Calculated properties

monoclinic YScMn2CSi2 (Cm); r²SCAN; V/N 15.0 Å³ per atom
tetragonal AgIn5 (P4/mmm); HSE06; mean density of states in a window of roughly ±0.2 eV centred on EF 0.402 states/eV per atom
Mg3Pd3Ga2 (Cmcm), (001) surface, 13.1 Å film; HSE03; E_vac − EF 4.32 eV
Ca2Mg3Y (P4/mmm), (110) surface, 10.8 Å film; LDA; E_vac − EF 3.39 eV
SnW2MoS8 (Pmm2), In substituting for W (site 1 of 2), 1 in 4; PET-OMAD-S (machine-learned potential) (remark: doubtful: it includes the strain energy of another functional's geometry); substitutional energy 3.54 eV
tetragonal CaRh4P3 (P4/mmm), neutral antisite P on the Ca sublattice, vs. pure elements, 32 atoms/cell; rev-vdW-DF2 (remark: doubtful: it includes the strain energy of another functional's geometry); E_f 3.87 eV
LaAg3Al2 (P6/mmm), Au substituting for Ag, 16.7% Au; MS2; mean density of states in a window of roughly ±0.4 eV centred on EF 0.539 states/eV per atom
tetragonal AgBi2SbTe4 (I4/mmm); HSE06; mean density of states in a window of roughly ±0.4 eV centred on EF 0.392 states/eV per atom
FeIrB, (100)-oriented film, approximately 8 Å thick, indexed in the ordered unit cell, with Co on the outermost Fe sites; r²SCAN; mean density of states in a window of roughly ±0.2 eV centred on EF 0.514 states/eV per atom; spin polarization around the Fermi energy -36.10 %; highest spin magnetic moment among all atomic sites 3.069 μB
Hg3ZrS2Cl6 (P21/c), Ga substituting for Hg (site 1 of 2), 1 in 6; PBEsol; a-axis length 6.475 Å; cell parameter along the b axis 7.209 Å; lattice parameter c 13.31 Å; ⟨dNN⟩ (dopant site, 2-fold coordination) 2.514 Å; volume change per atom -4.597 %
YAsO (Imm2), (100) surface, 9.8 Å film; HSE06 (remark: doubtful: the cell's symmetry or starting geometry may have kept it from a lower structure); mean density of states in a window of roughly ±0.2 eV centred on EF 0.338 states/eV per atom
rhombohedral zirconium disulphide (R-3m), freestanding sheet, 3 monolayers; HSE06+D3; calculated minimum direct band gap 2.585 eV
r-TiAl2; MACE-MPA-0 (machine-learned potential); V/N 15.8 Å³ per atom; vs measured: TiAl2 (Cmmm): volume 16.09 Å³/atom (diffraction)
tetragonal Zr2PtNi2 (P4/mbm), Pd on the Pt site, substitution level 1/6; PET-OMat-S (machine-learned potential); substitutional energy 0.65 eV
tetragonal ordered Sn0.1Ge0.9 (I-4m2), Bi on the Sn site, substitution level 1/5; GFN1-xTB (tight binding); mean density of states in a window of roughly ±0.4 eV centred on EF 0.156 states/eV per atom
Ca3PtAl3Sn2, (10-10)-oriented film, approximately 12 Å thick, indexed in the ordered unit cell, with Mg on the outermost Ca sites; r²SCAN; mean density of states in a window of roughly ±0.2 eV centred on EF 0.351 states/eV per atom
cubic TiAuCuIn (F-43m); vdW-DF2; mean density of states in a window of roughly ±0.2 eV centred on EF 0.583 states/eV per atom; mean carrier speed at the Fermi energy 3.571 10⁵ m/s
tetragonal CoPt (I41/amd), (101) facet, 10.0 Å thick film; PBEsol; mean density of states in a window of roughly ±0.2 eV centred on EF 1.403 states/eV per atom; spin polarization around the Fermi energy -72.13 %; highest spin magnetic moment among all atomic sites 2.044 μB
PuO2 (Fm-3m), neutral O vacancy, 24-atom cell, Pu-rich; r²SCAN; E_f -2.46 eV
Sc2Hf3ZrZn6 (I4mm); HSE06; mean density of states in a window of roughly ±0.4 eV centred on EF 0.471 states/eV per atom; ΔH_mix relative to ScZr2Zn3 (P4/mmm) and ScHf2Zn3 (P4/mmm) -0.592 meV per atom
tetragonal beryllium monoxide (P42/mnm), Ru on the Be site, substitution level 1/16; r²SCAN (remark: doubtful: two programs disagree under PBEsol); highest spin magnetic moment among all atomic sites 1.524 μB
rhombohedral Ag2ZrCl6 (R-3), (0001) facet, 17.5 Å thick film; HSE06; calculated bandgap energy 3.95 eV
monoclinic Pb3CdSeTe3 (Cm), (010) facet, 8.8 Å thick film; r²SCAN; calculated minimum direct band gap 1.052 eV
monoclinic Ag3Al7 (C2/m); HSE06 (remark: doubtful: it includes the strain energy of another functional's geometry); formation energy per atom 0.00 eV per atom
A15 V3Pd, Cd on the vanadium site, substitution level 1/24; r2SCAN+rVV10; mean density of states in a window of roughly ±0.4 eV centred on EF 1.132 states/eV per atom
monoclinic ordered SrCuInSe2.5S0.5 (Cm); PET-OMat-S (machine-learned potential); formation energy per atom -0.89 eV per atom
tetragonal ordered HgSe0.2Te0.8 (I-4); Stillinger-Weber (force field); bulk modulus B0 44 GPa
orthorhombic Nb5Fe (Cmmm), (100) facet, 6.8 Å thick film; r²SCAN; magnetization M 0.27 μ_B/atom
orthorhombic ZrNiSi (Pnma); PBEsol; V/N 14.6 Å³ per atom
orthorhombic Ta2MoIr3 (Pmc21); LAK (remark: doubtful: it includes the strain energy of another functional's geometry); formation energy per atom -0.60 eV per atom
tetragonal Pt3Se4 (I41/amd), Ni on the Pt site (6-fold site), substitution level 1/12; HSE06; mean density of states in a window of roughly ±0.4 eV centred on EF 0.246 states/eV per atom
trigonal chromium thiochloride (P3m1); PBEsol+SOC; magnetization M 1.00 μ_B/atom